Simulation summary

## Hf₂Cu₂In₂Se₅S (Pm, No. 6), ε_[100] = -1.5%, uniaxial
HSE06 results
calculated lowest direct bandgap: 0.921 eV

## NiCa₂O₃F (P4/nmm, No. 129)
r²SCAN results
compression modulus: 131 GPa

## Mg2CdI6 (C2/m), at 2 GPa
HSE06+D3 results
unit-cell parameter a: 17.78 Å
cell parameter along the b axis: 4.105 Å
lattice constant c: 8.167 Å
ρ: 5.266 g/cm3
average nearest-neighbour interatomic distance: 2.887 Å
minimum first-shell distance around Mg: 2.876 Å

## NbOBrI₂ (C2/m, No. 12)
LDA results
calculated lowest direct bandgap: 0.656 eV

## Mg₂Ge₃ZnS₆ (P2/m, No. 10), pressurized to 3 GPa
r2SCAN+rVV10 results
calculated VBM–CBM gap: 0.00 eV

## Hf2Pd3Au4 (C2/m), +0.8% uniaxial strain along [010]
HSE06 results
average volume per atom: 17.0 Å³ per atom

## C8H8OS2 (P-1), +1% biaxial strain in the (001) plane
rVV10 results
average volume per atom: 10.4 Å³ per atom
experiment: unstrained C8H8OS2 (P-1): volume 10.56 Å³/atom (123 K, diffraction)

## BiOBr, nanosheet
SevenNet-0 (machine-learned potential) results
formation energy from the elements: -1.23 eV/atom

## NbSeSH (R3m, No. 160), ε_[11-20] = -1.5%, uniaxial
AM05 results
remark: doubtful
m_e*: 0.66 m_e

## C₂₆H₁₀F₄S₄ (P2₁/c, No. 14), pressurized to 1.5 GPa
r2SCAN+D3(BJ) results
frequency of the lowest Γ-point optical mode (negative values denote imaginary frequencies): 24.41 cm-1

## W₃NbSe₇Te (P3m1, No. 156), ε_[1-100] = -3%, uniaxial
HSE06+D3(BJ) results
remark: doubtful: this method may have relaxed the cell to another structure than the given one
density of states within about 0.4 eV of the Fermi energy: 0.201 states/eV per atom
total energy per atom referenced to zero strain: 4.297 meV atom⁻¹
uniaxial stress (+ tensile, − compressive): -2.630 GPa

## MgCaLi₂Br₆ (R3, No. 146)
PBEsol results
remark: without LO-TO splitting
highest-frequency Γ mode without LO–TO splitting: 290 cm-1

## PdFr₂H₄ (I4/mmm, No. 139)
HSE06 results
calculated VBM–CBM gap: 3.37 eV

## C₁₀H₅ClF₂N₂OS (P-1, No. 2)
LDA results
calculated lowest direct bandgap: 2.619 eV

## Sn₂K₂O₅ (C2/m, No. 12)
PBEsol results
formation energy from the elements: -1.58 eV/atom

## Pd₃Zn (P6₃/mmc, No. 194), cell parameters taken from MnPd₃
TASK results
density of states within about 0.2 eV of the Fermi energy: 0.908 states/eV per atom